Q: What does PBEsol+D3(BJ)-ATM give for a (112̄0)-oriented surface of rhombohedral Al₄GaPAs₄ [R3m, #160] (8.0-Å-thick slab)?
A: The ionization energy is 5.34 eV.

Q: What does HSE06@PBE give for the (010) surface of TlTaS3 [Pnma] (5.2 Å film)?
A: The ionization energy is 6.76 eV.

Task: estimate the PBE result for a (110)-oriented surface of tetragonal K₂ClBr [P4/mmm, #123] (6.6-Å-thick slab).
Answer: ionization energy 6.13 eV

Task: estimate the LDA result for a (100)-oriented surface of orthorhombic Al₂SeS [Pmn2₁, #31] (7.5-Å-thick slab).
Answer: ionization energy 5.44 eV

Q: What does HSE06 give for a 2D form of GaInS₂ (remark: doubtful)?
A: The ionization energy is 7.12 eV.

Q: What does LDA give for a 2D form of rhombohedral CNH₆F [R3m, #160] (3 ML) (remark: doubtful)?
A: The ionization energy is 8.11 eV.

Task: estimate the LDA result for a 2D form of rhombohedral BiSbSe₃ [R3m, #160] (2 ML).
Answer: ionization energy 5.51 eV

Task: estimate the PBE result for a (112̄0)-oriented surface of rhombohedral Al₄InSb₅ [R3m, #160] (4.5-Å-thick slab).
Answer: ionization energy 5.06 eV

Q: What does r2SCAN+rVV10 give for a 2D form of trigonal SnGe₂S₃Se₃ [P31m, #157] (3 ML) (remark: doubtful)?
A: The ionization energy is 5.67 eV.

Task: estimate the PBE+D3(BJ) result for a 2D form of monoclinic Sn₂SSe₃ [Pm, #6] (2 ML) (remark: doubtful).
Answer: ionization energy 5.89 eV

Q: What does PBEsol+D3 give for a sheet of beta-GaSe [P63/mmc] (2 layers)?
A: The ionization energy is 5.38 eV.
When GaSe (P-6m2) is measured, the ionisation energy is 5.4 eV (ultraviolet photoemission in ultrahigh vacuum).

Q: What does HSE06@PBE give for a 2D form of monoclinic Mo₃SSe₃Te₂ [Cm, #8] (2 ML) (remark: doubtful)?
A: The ionization energy is 5.21 eV.

Q: What does r2SCAN+D4 give for a 2D form of rhombohedral Sb₂SSeTe [R3m, #160] (3 ML) (remark: doubtful)?
A: The ionization energy is 4.96 eV.

Q: What does LDA give for a (010)-oriented surface of monoclinic Al₂GeSiO₇ [Cm, #8] (11.8-Å-thick slab)?
A: The ionization energy is 7.25 eV.

Q: What does PBEsol give for a (110)-oriented surface of zinc-blende AlAs (8.0-Å-thick slab)?
A: The ionization energy is 5.40 eV.
In the lab, AlAs (F-43m) shows an ionisation energy of 6 eV.

Task: estimate the r2SCAN result for the (10-10) surface of wurtzite ZnS [P63mc] (9.8 Å film).
Answer: ionization energy 6.21 eV
When ZnS (phase not stated) is measured, the ionisation energy is 7.5 eV (photothreshold).

Task: estimate the PBEsol result for a (010)-oriented surface of orthorhombic ZnMgO₂ [Pmc2₁, #26] (5.6-Å-thick slab).
Answer: ionization energy 5.44 eV

Task: estimate the PBEsol result for the (110) surface of zinc-blende InSb [F-43m] (4.6 Å film).
Answer: ionization energy 4.80 eV
Experimentally, it has an ionisation energy of 4.77 eV (single crystal, (110) face, photoelectric threshold).

Q: What does r2SCAN+rVV10 give for a 2D form of hexagonal BN [P6̄m2, #187] (4 ML) (remark: doubtful)?
A: The ionization energy is 6.11 eV.

Q: What does PBE+D3 give for a (110)-oriented surface of thortveitite-type Cd₂As₂O₇ (16.7-Å-thick slab)?
A: The ionization energy is 7.16 eV.

Task: estimate the HSE06@PBE result for the (010) surface of Ge2STe [Cm] (9.9 Å film).
Answer: ionization energy 4.91 eV

Q: What does r2SCAN give for a (112̄0)-oriented surface of hexagonal SrRbCO₃F [P6̄m2, #187] (13.2-Å-thick slab)?
A: The ionization energy is 5.55 eV.

Task: estimate the PBE result for a 2D form of BiAs₂Sb₃Se₄Te₅ (remark: doubtful).
Answer: ionization energy 4.71 eV

Task: estimate the PBE0@PBE result for a (112̄0)-oriented surface of rhombohedral NbNaO₃ [R3c, #161] (8.1-Å-thick slab).
Answer: ionization energy 8.74 eV

Q: What does HSE06@PBE give for a (101̄0)-oriented surface of wurtzite MgTe (11.9-Å-thick slab)?
A: The ionization energy is 6.34 eV.

Q: What does PBE give for a (010)-oriented surface of monoclinic Ge₂Sb₂Te₅ [Cm, #8] (6.1-Å-thick slab)?
A: The ionization energy is 4.54 eV.

Task: estimate the PBE+D4 result for a (101̄0)-oriented surface of 2H-SiC (slab thickness 8.0 Å, H-passivated).
Answer: ionization energy 5.00 eV

Q: What does HSE06@PBE give for a slab model of the (100) surface of Al₂O₃ (film thickness ~12 Å)?
A: The ionization energy is 8.28 eV.

Task: estimate the HSE06 result for the (11-20) surface of NaAuSe [P63/mmc] (8.8 Å film).
Answer: ionization energy 5.82 eV

Task: estimate the LDA result for the (001) surface of rutile GeO2 [P42/mnm] (5.8 Å film).
Answer: ionization energy 8.32 eV

Task: estimate the PBE result for a (112̄0)-oriented surface of trigonal GeSi₂ [P3m1, #156] (slab thickness 5.9 Å, H-passivated).
Answer: ionization energy 4.58 eV

Task: estimate the PBE+D3(BJ) result for a (112̄0)-oriented surface of rhombohedral GaCuSTe [R3m, #160] (7.9-Å-thick slab).
Answer: ionization energy 4.79 eV